{"formula": "BaCu2AcO5", "sg": "P4/mmm", "case": "temperature: 300", "xc": "PET-OMat, anharmonic (SCPH), static frequency at 300 K, on a structure that the potential relaxed and DFT didn't", "lowest static optical phonon frequency at Γ (SCPH, ML potential, 300 K) [1/cm]": 39}
{"formula": "LiCaCo2B2", "sg": "Cmmm", "xc": "r2SCAN", "net spin moment [μB per atom]": 0.23}
{"formula": "orthorhombic Sm2Bi", "sg": "Pnma, #62", "xc": "r2SCAN", "remark": "4f levels left out", "computed band-gap energy [eV]": 0.00}
{"formula": "tetragonal CsPb2BrF4", "sg": "P4/mmm, #123", "xc": "TASK", "computed direct–fundamental bandgap difference (TASK) [eV]": 0.32}
{"formula": "tetragonal CsCdCl3", "sg": "P4/mmm, #123", "xc": "r2SCAN, of the electrons alone, at long wavelengths", "refractive index (RI)": 1.779, "refractive index anisotropy (Δn)": 0.038, "experiment": "CsCdCl3 (P63/mmc): refractive index 1.75 (at 589 nm, along c, grain immersion in white light)"}
{"formula": "tetragonal CsMgBi", "sg": "P4/nmm, #129", "xc": "r2SCAN", "cell volume per atom [Å3/atom]": 38.6}
{"formula": "orthorhombic MoB2O6", "sg": "Pmn21, #31", "xc": "r2SCAN", "cell volume per atom [Å3/atom]": 12.3}
{"formula": "ThI2Br2", "sg": "P4bm", "xc": "r2SCAN+rVV10", "cell volume per atom [Å3/atom]": 35.6}
{"formula": "tetragonal Mn2Co4InSb", "sg": "P4/mmm, #123", "xc": "PBE", "net spin moment [μB per atom]": 1.26}
{"formula": "K2Cr(BO3)2", "sg": "R-3m", "xc": "r2SCAN+rVV10", "heat of formation [eV atom⁻¹]": -2.38}
{"formula": "trigonal KCdCrO3", "sg": "P3m1, #156", "case": "start: HSE06", "xc": "DFT (HSE06)", "HSE06 starting-point band gap for G0W0 [eV]": 3.20}
{"formula": "hexagonal Sc2Rh3Sn3", "sg": "P63/mcm, #193", "xc": "r2SCAN", "net spin moment [μB per atom]": 0.00}